a Pourbaix diagram (r2SCAN, with tabulated energies of ions and oxides) run on Hf₆BeGe₂ (space group P6̄2m, hexagonal), pH: 7 finished: thermodynamic driving force for aqueous decomposition at pH 7 and a potential of 1.23 V = 8.92 eV/atom, atomic fraction lost to dissolution or gas evolution at pH 7 and 1.23 V (excluding O and H) = 0.00 %, Pilling–Bedworth ratio for the O-containing solids formed at pH 7 and 1.23 V = 1.6